DFT results

With LDA, we obtain for alpha-tin a Poisson's ratio (Hill average) of 0.283, a Vickers hardness (empirical estimate) of 3.476 GPa, a longitudinal speed of sound in a polycrystal of 3.620 km/s, a transverse speed of sound in a polycrystal of 1.990 km/s and an elastic Debye temperature of 204.0 K. As measured, it has a Debye temperature of 210 K (gray). As measured, Sn (I41/amd) has a Vickers hardness of 0.0706 GPa (polycrystal, 99.8% Sn, cast), a longitudinal speed of sound of 3.32 km/s (293 K, isotropic solid) and a transverse speed of sound of 1.67 km/s (polycrystal, 295 K). As measured, Sn (tetragonal, I41/amd) has a Poisson's ratio of 0.33 (298 K).
With CHGNet 0.3.0 (machine-learned potential), we obtain for Al₂Ga₂N₃As (P3m1, #156) (-2% uniaxial strain along [11-20]) a volume of 13.4 Å³/atom.
Calculations on Pb₂ScNbO₆ (lead scandium niobate) (P4/mmm, #123) (on the lattice of Ca2ScNbO6) with r2SCAN yield a computed smallest direct gap of 1.683 eV. When unstrained Pb2ScNbO6 (alloy, Pm-3m) is measured, the band gap is 3.2 eV (optical absorption edge).
With SevenNet-0 (machine-learned potential), we obtain for ordered In₀.₂₅Sc₀.₃₇₅Al₀.₃₇₅N (Cm, #8) a volume of 13.4 Å³/atom.
With LAK, we obtain for SnMn₃N (R3̄m, #166) (+1.5% biaxial strain in the (0001) plane, other dimensions held) a density of states within about 0.4 eV of the Fermi level of 0.379 states/eV per atom and a largest spin moment on one atom of 3.510 μB. Measurements on unstrained SnMn3N (T1 tetragonal (c/a > 1)) find an ordered moment of 3.5 μB (for Mn, Mn(III) site, approximate, preliminary data, neutron diffraction).
With PBEsol, we obtain for W3Mo (P2/m) (-0.75% uniaxial strain along [100]) (remark: doubtful) an energy relative to the unstrained cell of 1.192 meV/atom.
Calculations on VOS (Pmn2₁, #31) (on the lattice of TaOS) with PBEsol yield a density of states within about 0.2 eV of the Fermi level of 0.370 states/eV per atom and a spin polarisation near the Fermi level of 80.56 %.
With PBE, we obtain for CaPbZrTiO6 (Pm) (+1% biaxial strain in the (010) plane) (remark: doubtful) an electron effective mass of 1.00 m_e.
With r2SCAN, we obtain for B2 CdAu (Pm3̄m, #221) (-0.5% biaxial strain in the (110) plane) a density of 13.64 g/cm³, a mean distance to the nearest neighbour of 2.893 Å, a shortest distance from Au to its first shell of neighbours of 2.893 Å, a longest distance from Au to its first shell of neighbours of 2.912 Å and a strain normal to the (110) plane of 0.463 %. When unstrained CdAu (trigonal, P31m) is measured, the density is 14.02 g/cm³ (298 K, X-ray density, X-ray diffraction).
Calculations on ZrSn₂Te₃S₂Se (P3m1, #156) with PBE+D3(BJ) yield a density of 5.932 g/cm³, a mean distance to the nearest neighbour of 2.738 Å, a lattice constant a of 3.850 Å, a lattice constant c of 18.63 Å and a mean distance from the Zr site to its 6 nearest neighbours of 2.741 Å.
With SCAN, we obtain for BaAl2ZrO6 (R32) a formation energy of -3.26 eV/atom.
Calculations on Pb2SrIrO6 (Fm-3m) with PBEsol yield a lattice constant a of 8.409 Å, a density of 8.828 g/cm³, a mean distance to the nearest neighbour of 2.148 Å, a shortest distance from Sr to its first shell of neighbours of 2.319 Å and a longest distance from Sr to its first shell of neighbours of 2.319 Å.